With HSE06, we obtain for CrCu3As2 in P-4m2 a bulk modulus of 93 GPa.
With HSE06, we obtain for HfPbSi2CGe3 in Cm a volume of 20.8 Å³/atom.
Calculations on CsAlC2O6 in R-3 with PBEsol yield a bulk modulus of 64 GPa.
Calculations on NaLi2MoF6 in R-3 (under uniaxial strain of +3% in the [0001] direction) with LC-ωPBE yield a volume of 12.4 Å³/atom.
Calculations on LaFe2C2 in Fmmm with HSEsol yield a calculated band gap of 0.00 eV.
With r2SCAN, we obtain for Ba2SnPb3O6 in P1 a density of 7.100 g/cm³, a mean distance to the nearest neighbour of 2.219 Å, a lattice constant a of 5.801 Å, a lattice constant b of 6.222 Å, a lattice constant c of 8.106 Å and a mean distance from Sn to its 3 nearest neighbours of 2.065 Å.
Calculations on Lu2AlSi2 in Immm with HSE06 yield a volume of 19.1 Å³/atom. Measurements on it find a volume of 19.07 Å³/atom (diffraction).
With PBEsol, we obtain for Ni3In2Ge in P6/mmm a lattice constant a of 4.965 Å, a lattice constant c of 4.448 Å, a density of 8.364 g/cm³, a mean distance to the nearest neighbour of 2.537 Å, a shortest distance from In to its first shell of neighbours of 2.646 Å and a longest distance from In to its first shell of neighbours of 2.867 Å.